| compound | space group | system | method | remark | result | experimental value |
|---|---|---|---|---|---|---|
| Nb2MoRu4Ir | P4/mmm, no. 123 | - | DFT (LDA) | - | V/N 14.4 A^3/atom | - |
| ordered Sn0.25Si0.25Ge0.5 | P-4m2, no. 115 | at 2 GPa | MACE-MPA-0 (machine-learned potential) | - | V/N 24.2 A^3/atom | - |
| chalcopyrite CdSnP2 | I-42d, no. 122 | +1.5% shear strain between [110] and [001] | HISS | - | softest optical mode frequency at q = 0 (negative if unstable) 67.64 cm^-1 | - |
| In4AuSb5 | Imm2, no. 44 | - | DFT (PBEsol) | - | DOS within ~0.2 eV of EF 0.465 states/eV per atom | - |
| MgSnCu4 | F-43m, no. 216 | - | HISS | - | theoretical VBM–CBM gap 0.00 eV | - |
| Nb2Ir3Pt3 | Fmmm | - | DFT (r2SCAN) | - | formation enthalpy -0.62 eV atom⁻¹ | - |
| TiMoSiGe | Pmm2, no. 25 | - | LDA (VWN) | - | DOS within ~0.2 eV of EF 0.484 states/eV per atom | - |
| Cd2AgSn | F-43m, no. 216 | - | DFT (LDA) | - | theoretical VBM–CBM gap 0.00 eV | - |
| In2Al2P3As | R3m, no. 160 | +1.5% biaxial strain in the (0001) plane | DFT (r2SCAN) | - | softest optical mode frequency at q = 0 (negative if unstable) 43.34 cm^-1 | - |
| moissanite-6H (SiC) | - | +1% biaxial strain in the (11-20) plane | DFT (r2SCAN) | - | εs 10.0 | unstrained SiC (α, 6H, P63mc): static permittivity 10.2 |
| TiO2 | P2_1/c, no. 14 | - | rigid-ion Morse (force field) | - | softest optical mode frequency at q = 0 (negative if unstable) 22.73 cm^-1 | - |
| orthorhombic PbO | - | - | DFT (r2SCAN) | - | theoretical VBM–CBM gap 2.46 eV | band gap 2.8 eV (massicot (β), approximate value) |
| ZrWSn2Se4S4 | P-1 | - | hybrid DFT (HSE06) | - | V/N 25.1 A^3/atom | - |
| B5N3PAs | Imm2, no. 44 | +1.5% shear strain between [001] and [100] | GFN1-xTB (tight binding) | without LO-TO splitting | highest-frequency Γ mode without LO–TO splitting 985 cm^-1 | - |
| Hf2Nb3Pt | R-3m, no. 166 | - | HSEsol | without LO-TO splitting | highest-frequency Γ mode without LO–TO splitting 300 cm^-1 | - |
| Sr2H3F | Pn-3m, no. 224 | - | DFT (PBEsol) | - | V/N 16.1 A^3/atom | - |
| Cd4HgZnS6 | P3m1, no. 156 | on the lattice of Cd4HgZnSe6 | MACE-MPA-0 (machine-learned potential) | - | softest optical mode frequency at q = 0 (negative if unstable) 23.93 cm^-1 | - |
| LaMn2Ge2N | Cmmm, no. 65 | +2% biaxial strain in the (001) plane | hybrid DFT (HSE06) | - | DOS within ~0.4 eV of EF 0.383 states/eV per atom; largest single-site spin moment (m_max) 3.897 μB; strain energy Es 7.027 meV per atom; average in-plane stress (tensile positive) 3.143 GPa | - |
| ZnCl2 | I-42d, no. 122 | - | DD-r²SCANH | - | theoretical VBM–CBM gap 7.67 eV | - |
| VAg3 | Pm-3m, no. 221 | on the lattice of VPd3 | DFT (PBEsol) | - | DOS within ~0.2 eV of EF 0.662 states/eV per atom; Fermi-surface average of vF 3.486 10⁵ m/s; spin polarization near EF 14.94 %; largest single-site spin moment (m_max) 2.573 μB | - |
| V2Se | P4/nmm, no. 129 | - | RPA@r²SCAN | - | formation enthalpy -0.51 eV atom⁻¹ | - |
| PdNi2Tl | P4/mmm | - | BLYP | - | formation enthalpy 0.17 eV atom⁻¹ | - |
| Ge5Si | I-4m2, no. 119 | +1.6% biaxial strain in the (001) plane | DFT (r2SCAN) | - | strain energy Es 4.607 meV per atom; average in-plane stress (tensile positive) 2.183 GPa | - |
| K2Li2PtO4 | C2/m, no. 12 | +0.5% uniaxial strain along [001] | DFT (r2SCAN) | without LO-TO splitting | highest-frequency Γ mode without LO–TO splitting 711 cm^-1 | - |
| Mg3Cu2In | P4/mmm, no. 123 | on the lattice of Mg3Au2In | SG4 | - | DOS within ~0.2 eV of EF 0.320 states/eV per atom | - |
| Au6LiAg | Cmmm, no. 65 | +1.5% uniaxial strain along [010] | MACE-MPA-0 (machine-learned potential) | - | strain energy Es 0.564 meV per atom; axial stress under uniaxial loading (tensile positive) 0.700 GPa | - |
| TaIrCo | P63/mmc | - | hybrid DFT (HSE06) | without LO-TO splitting | highest-frequency Γ mode without LO–TO splitting 246 cm^-1 | - |
| LaAg2ZnIn | Cmcm, no. 63 | - | PET-OMAD-S (machine-learned potential) | doubtful: it relaxed to a cell whose proportions differ from the given one's by over 8% | maximum zone-centre phonon frequency ω_max of the modelled cell 214.3 cm^-1; excess enthalpy over a mechanical mixture of I4/mmm LaAg2Zn2 and I4/mmm LaAg2In2 -7.334 meV per atom | - |
| SrLaAuSTe2 | Cmcm, no. 63 | -1.6% biaxial strain in the (001) plane | DFT (r2SCAN) | - | strain energy Es 4.382 meV per atom; average in-plane stress (tensile positive) -1.532 GPa | - |
| Ga3AlP2Sb2 | R3m, no. 160 | - | hybrid DFT (HSE06) | - | theoretical VBM–CBM gap 0.31 eV | - |
| Pt2Si | Fm-3m, no. 225 | - | PET-OMAD-S (machine-learned potential) | - | V/N 15.2 A^3/atom | Pt2Si (I4/mmm): volume 15.49 Å³/atom (diffraction) |
| Z phase (TaCrN) | - | +0.5% biaxial strain in the (100) plane | PBEsol+DMFT | - | theoretical VBM–CBM gap 0.00 eV | - |